DFT results

CrMn2Pt (P4/mmm) by r2SCAN → quadrupole coupling size (Mn) 19.0 MHz, highest NQR line (Mn) 5.68 MHz
CaCoTeO6 (C2) by r2SCAN+U → quadrupole coupling size (Co) 171 MHz, highest NQR line (Co) 36.6 MHz, field gradient Vzz (Te) 7.19 ×10²¹ V/m², field gradient's asymmetry (Te) 0.17
Sc2CrMn3 (P63/mmc) by r2SCAN → quadrupole coupling size (Cr) 11.6 MHz, highest NQR line (Cr) 6.14 MHz, field gradient Vzz (Mn) 2.79 ×10²¹ V/m², field gradient's asymmetry (Mn) 0.40, quadrupole coupling size (Mn) 22.3 MHz, highest NQR line (Mn) 6.49 MHz
Zn<sub>3</sub>Cu<sub>2</sub>Pd<sub>2</sub> (C2/m) by r2SCAN → quadrupole coupling size (Cu) 9.93 MHz, highest NQR line (Cu) 5.44 MHz
PuCaLiF<sub>8</sub> (C2) by r2SCAN+U → quadrupole coupling size (Ca) 1.73 MHz, highest NQR line (Ca) 0.370 MHz
CaSr<sub>2</sub>S<sub>3</sub> (Immm) by r2SCAN+rVV10 → quadrupole coupling size (Ca) 0.871 MHz, highest NQR line (Ca) 0.180 MHz
GaPtNi (P6<sub>3</sub>/mmc) by r2SCAN → quadrupole coupling size (Ga) 30.5 MHz, highest NQR line (Ga) 15.2 MHz
AmCs<sub>3</sub>Sb<sub>2</sub>O<sub>6</sub> (P-3m1) by r2SCAN → quadrupole coupling size (O) 5.16 MHz, highest NQR line (O) 1.55 MHz
Ta4Nb4V (I4/mmm) by r2SCAN → quadrupole coupling size (Nb) 3.87 MHz, highest NQR line (Nb) 0.640 MHz, field gradient Vzz (V) 0.53 ×10²¹ V/m², field gradient's asymmetry (V) 0.20, quadrupole coupling size (V) 0.662 MHz, highest NQR line (V) 0.141 MHz
Cr<sub>2</sub>GdK<sub>2</sub>RbO<sub>8</sub> (C2) by r2SCAN+U → quadrupole coupling size (K) 0.626 MHz, highest NQR line (K) 0.353 MHz, field gradient Vzz (Gd) -1.93 ×10²¹ V/m², field gradient's asymmetry (Gd) 0.81, quadrupole coupling size (Gd) 59.3 MHz, highest NQR line (Gd) 32.7 MHz
GaZnPS (R3m) by r2SCAN → quadrupole coupling size (S) 4.84 MHz, highest NQR line (S) 2.42 MHz
nickelous bromide (R-3m) by r2SCAN+U+rVV10 → quadrupole coupling size (Br) 38.5 MHz, highest NQR line (Br) 19.3 MHz
Ni<sub>2</sub>TaZr<sub>3</sub> (Fmm2) by r2SCAN → quadrupole coupling size (Ni) 6.70 MHz, highest NQR line (Ni) 3.62 MHz
Sn<sub>2</sub>In<sub>2</sub>Mg (P4/mbm) by r2SCAN → quadrupole coupling size (In) 76.1 MHz, highest NQR line (In) 12.1 MHz, field gradient Vzz (Sn) -9.27 ×10²¹ V/m², field gradient's asymmetry (Sn) 0.26
KSbBr<sub>6</sub> (P4<sub>2</sub>/m) by r2SCAN+rVV10 → quadrupole coupling size (Sb) 32.0 MHz, highest NQR line (Sb) 9.60 MHz
MoZr<sub>2</sub>B<sub>2</sub> (P4/mbm) by r2SCAN → quadrupole coupling size (Mo) 5.16 MHz, highest NQR line (Mo) 1.55 MHz, field gradient Vzz (B) -0.42 ×10²¹ V/m², field gradient's asymmetry (B) 0.97, quadrupole coupling size (B) 0.414 MHz, highest NQR line (B) 0.238 MHz
KLiN<sub>2</sub>H<sub>4</sub> (Pnma) by r2SCAN+rVV10 → quadrupole coupling size (Li) 0.047 MHz, highest NQR line (Li) 0.024 MHz
scheelite-type NH<sub>4</sub>ReO<sub>4</sub> (I4<sub>1</sub>/a) by r2SCAN+rVV10 → quadrupole coupling size (H) 0.195 MHz, highest NQR line (H) 0.147 MHz, field gradient Vzz (Re) 2.10 ×10²¹ V/m², field gradient's asymmetry (Re) 0.00, quadrupole coupling size (Re) 98.7 MHz, highest NQR line (Re) 29.6 MHz; vs experiment: quadrupole coupling 110.62 MHz (for Re, for ¹⁸⁷Re, and dependent on temperature, at 291.8 K, by nuclear quadrupole and magnetic resonance, on a powder)
MnCaSb<sub>3</sub> (Pbcm) by r2SCAN → quadrupole coupling size (Mn) 19.7 MHz, highest NQR line (Mn) 5.59 MHz
CuSr<sub>2</sub>SbP (Cmc2<sub>1</sub>) by r2SCAN+rVV10 → quadrupole coupling size (Sb) 354 MHz, highest NQR line (Sb) 102 MHz, field gradient Vzz (P) -2.19 ×10²¹ V/m², field gradient's asymmetry (P) 0.56
Ra3CoNb2O9 (P-3m1) by r2SCAN+U → quadrupole coupling size (Nb) 7.06 MHz, highest NQR line (Nb) 1.17 MHz
Ni<sub>2</sub>CaO<sub>4</sub> (Cmcm) by r2SCAN+U → quadrupole coupling size (Ni) 8.25 MHz, highest NQR line (Ni) 4.19 MHz
Bi<sub>4</sub>Au<sub>3</sub>CuBa<sub>2</sub> (P-4m2) by r2SCAN+rVV10 → quadrupole coupling size (Cu) 4.17 MHz, highest NQR line (Cu) 2.08 MHz
C<sub>12</sub>H<sub>12</sub>CoN<sub>8</sub>O<sub>2</sub> (P2<sub>1</sub>/c) by r2SCAN+rVV10 → quadrupole coupling size (O) 10.2 MHz, highest NQR line (O) 2.72 MHz